Calculated properties

Al4Ga2SbAs5 (R3); LDA; mean atomic volume 23.2 Å^3/atom
antifluorite magnesium silicide; LDA; calculated Eg 0.15 eV [experiment: band gap 0.77 eV (extrapolated to 0 K)]
Sn3S3Se2Te (P3m1); r2SCAN+rVV10; K0 32 GPa
Sn2AlTaO6 (R-3); rMS-RPBEl; mean atomic volume 12.2 Å^3/atom
ZnHg3Se2STe (Pm); PBEsol; transverse sound velocity vt of the polycrystalline aggregate 1.454 km s⁻¹; Debye characteristic temperature from elastic data 161.5 K
Sn3SiO8 (Immm); rigid-ion Morse (force field); mean atomic volume 11.1 Å^3/atom
Sr2Rh3Zn (R-3m); PBEsol; K0 104 GPa
AlGa2BSb3As (Pm); SevenNet-l3i5 (machine-learned potential); K0 51 GPa
Ta2AuSi (P4/mmm); rSCAN; average DOS within approximately ±0.2 eV of the Fermi level 0.474 states/eV per atom; average Fermi velocity 4.746 10⁵ m/s
Pt2Mo-type MoNi2 (Immm); HSE06 (remark: doubtful: it includes the strain energy of another functional's geometry); formation enthalpy 0.06 eV per atom
ordered AlP0.5Sb0.5 (Cm); PBEsol; formation enthalpy -0.30 eV per atom
Li4PoTe (P4/mmm); WC (remark: doubtful: it includes the strain energy of another functional's geometry); mixing energy relative to Li2Po and Li2Te in the Fm-3m structure 2.088 meV/atom